Simulation summary

Ba4CuAuAs2 in No. 123 by r²SCAN => ΔH_f -0.93 eV per atom
wurtzite MgTe in No. 186, -1.5% [11-20] uniaxial strain by LDA => calculated lowest direct bandgap 2.100 eV [expt.: unstrained MgTe (β, wurtzite, P63mc): band gap = 3.49 eV (direct)]
RhMnNi2Se8 in C2/m by GGA-PBEsol (remark: not the ground state) => electronic DOS in a window of about ±0.4 eV centered on the Fermi energy 0.455 states/eV per atom, spin polarization ratio near the Fermi energy -3.02 %, maximum site-projected spin moment 3.283 μ_B
Zr2HgAl in No. 123 by LDA => volume 19.0 Å3/atom
BaCaO2 in P4/mmm by GGA-PBEsol => modulus of rigidity (Hill average) 48.68 GPa, Young's modulus (Voigt–Reuss–Hill average) 123.6 GPa, C11 150.8 GPa, C12 63.05 GPa, C13 53.11 GPa
PdTaNbTe6 in No. 8 by r²SCAN+rVV10 => volume 27.4 Å3/atom
Al5As2Sb3 in R-3m by TM => electronic DOS in a window of about ±0.2 eV centered on the Fermi energy 0.390 states/eV per atom
Mo2TiVSe8 in No. 25 by r²SCAN+D3(BJ) => electronic DOS in a window of about ±0.4 eV centered on the Fermi energy 0.463 states/eV per atom, spin polarization ratio near the Fermi energy -9.53 %, maximum site-projected spin moment 0.910 μ_B
Co3Pt3NiSn in Amm2 by SevenNet-l3i5 (machine-learned potential) (remark: without LO-TO splitting) => ω_max(Γ) 233 1/cm
KLaZr2O6 in Amm2 by HSE => calculated band gap 4.81 eV
LaGaN2 in No. 152 by DD-r²SCANH => calculated lowest direct bandgap 4.253 eV
Hf2SnS4Se2 in P3m1, -0.75% biaxial strain in the (0001) plane by LDA => E(ε) − E(0) 1.386 meV/atom, average of the two in-plane principal stresses (tension taken as positive) -1.283 GPa
Ca2Co3Zn in R-3m by SevenNet-0 (machine-learned potential) => bulk modulus 73 GPa
Cu2ZnSnS4 in No. 82 by HSE => lattice parameter a 5.448 Å, lattice parameter c 10.87 Å, ρ 4.524 g/cm3, average nearest-neighbour interatomic distance 2.343 Å, shortest S nearest-neighbour distance 2.329 Å, longest center-to-vertex distance in the S coordination polyhedron 2.416 Å [expt.: a = 5.434, c = 10.842 Å (kesterite, X-ray powder diffraction), density = 4.56 g/cm³ (kesterite)]
Ti4PbSiN2 in No. 187, cell parameters taken from Ti4SnSiN2 by HSE => calculated band gap 0.00 eV
SrAsH in R3m, -1.5% biaxial strain in the (0001) plane by HSE => lattice parameter a 4.698 Å, lattice parameter c 10.33 Å, ρ 4.126 g/cm3, average nearest-neighbour interatomic distance 1.936 Å, shortest As nearest-neighbour distance 1.544 Å, longest center-to-vertex distance in the As coordination polyhedron 1.544 Å
C4H8N10O8 in No. 2, at 1.5 GPa by LDA => CBM effective mass 3.48 m0
Ta5Mn4Co in No. 123 by WC => electronic DOS in a window of about ±0.2 eV centered on the Fermi energy 0.394 states/eV per atom, spin polarization ratio near the Fermi energy 19.27 %, maximum site-projected spin moment 1.240 μ_B
ordered Mg0.8Zn0.2S0.2Se0.8 in No. 1, -3% strain along [001], no Poisson relaxation by BLYP => calculated band gap 2.75 eV
ZrMo3S5Te3 in No. 156 by LDA (remark: doubtful: it includes the strain energy of another functional's geometry) => ΔH_f -0.91 eV per atom
Ni2CuIn5 in No. 44, at 16 GPa by r²SCAN => electronic DOS in a window of about ±0.2 eV centered on the Fermi energy 0.328 states/eV per atom
MgHg2S3 in No. 8, Imm2 site ordering by LDA (remark: doubtful: it includes the strain energy of another functional's geometry) => configurational energy (Cc ordering taken as zero) -0.278 meV/atom
C8H9NO in No. 2 by r²SCAN+D3(BJ) => calculated lowest direct bandgap 3.692 eV
Hf3TiSe8 in R-3m, at 3 GPa by r²SCAN+D3(BJ) => volume 23.2 Å3/atom